Simulation summary

| Formula | Symmetry | Case | Theory | Remark | Result | experimental value |
|---|---|---|---|---|---|---|
| orthorhombic WHfO5 | Pmn21 | -1% isotropic strain within the (100) plane | r2SCAN | - | electron effective mass 0.75 m_e | - |
| CsPbI3 | P4/mbm | -1.5% biaxial strain in the (001) plane | PET-MAD-S 1.6 (machine-learned potential) | - | energy relative to the unstrained cell 2.244 meV/atom; mean in-plane stress, positive in tension -0.505 GPa | - |
| L12 Rh3Ta | - | - | LDA | - | volume 14.0 Å³/atom | volume = 14.38 Å³/atom (diffraction) |
| GaAl2SbAs2 | I-4m2 | - | r2SCAN+D3(BJ) | - | electron effective mass 0.19 m_e | - |
| rutile SnO2 | P42/mnm | +3% uniaxial strain along [001] | MACE-MPA-0 (machine-learned potential) | - | lowest optical phonon at the zone centre (negative if imaginary) 117.0 cm⁻¹ | - |
| trigonal MgCdSSe | P3m1 | - | HSE06 | - | theoretical band gap 2.35 eV | - |
| BaSrZr2O6 | P4/mmm | - | MACE-MPA-0+D3(BJ) (machine-learned potential) | - | volume 14.9 Å³/atom | - |
| orthorhombic VOCl | Pmmn | +0.75% isotropic strain within the (001) plane | rVV10 | - | largest spin moment on one atom 1.503 μB; energy relative to the unstrained cell 1.117 meV/atom; mean in-plane stress, positive in tension 1.386 GPa | unstrained VOCl (orthorhombic, Pmmn): ordered moment = 1.48 μB (for V, 4 K) |
| BaSrHf2O6 | Fm-3m | - | PBEsol | - | bulk modulus 175 GPa | - |
| hexagonal ordered AlSe0.5S0.5 | P-6m2 | - | PBE+D3(BJ) | - | volume 22.9 Å³/atom | - |
| monoclinic In3SbSe3Te3 | Cm | - | PBEsol | - | mean distance from the In site to its 6 nearest neighbours 2.942 Å | - |
| Sn2Si3Ge5 | I-4m2 | - | B3LYP | - | theoretical smallest direct gap 1.130 eV | - |
| rhombohedral CuNiMn2 | R3m | - | LDA | doubtful: it includes the strain energy of another functional's geometry | formation energy 0.05 eV/atom | - |
| monoclinic RuHfSr2O6 | C2/m | +2% isotropic strain within the (001) plane | PBE | - | density of states within about 0.2 eV of the Fermi level 0.288 states/eV per atom; spin polarisation near the Fermi level -99.01 %; largest spin moment on one atom 1.403 μB; energy relative to the unstrained cell 7.821 meV/atom; mean in-plane stress, positive in tension 4.899 GPa | - |
| orthorhombic SnSi2O6 | C222 | pressurized to 3 GPa | PBEsol | - | volume 15.7 Å³/atom | - |
| orthorhombic VO2 | Pnma | - | PBE | - | formation energy -2.40 eV/atom | V2O4 (P21/c): formation enthalpy = -342 kcal/mol (298 K) |